Simulation summary

γ-ZrH in P42/mmc, at 3 GPa / PBE / volume per atom 12.8 Å^3/atom [measured: ZrH (P42/mmc) at ambient pressure: volume 13.01 Å³/atom (diffraction)]
HfZrTi2Cr8 in P3m1 / PET-OMat-S (machine-learned potential) / volume per atom 14.2 Å^3/atom
ordered Si0.5Ge0.5 in R-3m / GFN1-xTB (tight binding) / volume per atom 23.2 Å^3/atom
NbW2C3 in P3m1, P3m1 atomic arrangement with 17% mixed pairs / PW91 / volume per atom 13.1 Å^3/atom
Fe5Co2MnPtNi in Pm / PBEsol / volume per atom 11.5 Å^3/atom
In2Ga3As5 in C2 / PBE+D3 / volume per atom 25.9 Å^3/atom
Hf2TiMoN4 in P4mm, pressure: 9 GPa / PET-OMAD-S (machine-learned potential) / volume per atom 10.3 Å^3/atom
cubic Laves phase Au2Bi, pressure: 0.5 GPa / PBE / volume per atom 21.9 Å^3/atom [measured: Au2Bi (Fd-3m) at ambient pressure: volume 20.87 Å³/atom (diffraction)]
Pd2Si in P-62m, -1.2% uniaxial strain along [1-100] / PET-MAD-S 1.6 (machine-learned potential) / volume per atom 14.1 Å^3/atom [measured: unstrained Pd2Si (P-62m): volume 13.94 Å³/atom (diffraction)]
GeSn4C5 in R3m / rev-vdW-DF2 / volume per atom 17.0 Å^3/atom
Sr3HfTi2O9 in P4/mmm / MACE-MPA-0 (machine-learned potential) / volume per atom 12.9 Å^3/atom
Nb2W5 in C2/m, -1% strain applied along the [100] axis / PBEsol / volume per atom 16.0 Å^3/atom
ordered In0.25Ga0.75Te0.25Se0.75 in P3m1, -1.5% biaxial strain parallel to (0001) / r²SCAN+rVV10 / volume per atom 26.6 Å^3/atom
PbSnF2I2 in P4mm / r2SCAN / volume per atom 27.0 Å^3/atom
LiAg7 in Fm-3m, +1.6% strain applied along the [110] axis / GFN1-xTB (tight binding) / volume per atom 18.5 Å^3/atom
LiC in Immm / PBE+D3(BJ) / volume per atom 11.1 Å^3/atom [measured: volume 11.99 Å³/atom (diffraction)]
Li18Ga5Si3 in P3m1 / PBE / volume per atom 16.1 Å^3/atom
molybdenum monophosphide (MoP) in P-6m2, -1.2% biaxial strain parallel to (0001) / PET-OMat-S (machine-learned potential) / volume per atom 14.3 Å^3/atom [measured: unstrained MoP (P-6m2): volume 14.35 Å³/atom (diffraction)]
wurtzite gallium mononitride / PBEsol+D3(BJ) / volume per atom 11.3 Å^3/atom [measured: volume 11.52 Å³/atom (diffraction)]
Co2Pt3PdNi2 in Pmm2 / EAM (force field) / volume per atom 12.8 Å^3/atom
Hf3Pt in P63/mmc, at 5 GPa / PBE / volume per atom 19.2 Å^3/atom
tungsten monophosphide (WP) in Fm-3m / r2SCAN / volume per atom 15.1 Å^3/atom [measured: WP (Pnma): volume 14.39 Å³/atom (diffraction)]
Ni2Sn in P63/mmc, pressure: 10 GPa / PET-OMat-S (machine-learned potential) / volume per atom 13.2 Å^3/atom
bismuth iron oxide (BiFeO3) in R3m / PBE / volume per atom 13.3 Å^3/atom [measured: BiFeO3 (R3c): volume 12.36 Å³/atom (296 K, diffraction)]